When TiO [P-6m2] is calculated with PBEsol, the atomic volume is 9.4 Å3/atom. Experiment gives TiO (Fm-3m) a volume of 9.89 Å³/atom (diffraction). When NaHF₂ (sodium hydrogen fluoride) [I4/mcm, No. 140] is calculated with PBEsol, the atomic volume is 9.9 Å3/atom. Experiment gives NaHF2 (R-3m) a volume of 11.98 Å³/atom (diffraction). When ordered Sc₀.₅Al₀.₅N [P4̄m2, No. 115] is calculated with PBE, the atomic volume is 12.6 Å3/atom. When rock-salt BaTe [Fm-3m] (-2% biaxial strain in the (110) plane) is calculated with PBE+D3(BJ), the atomic volume is 41.4 Å3/atom. Experimentally, unstrained BaTe (Fm-3m) has a volume of 42.62 Å³/atom (diffraction).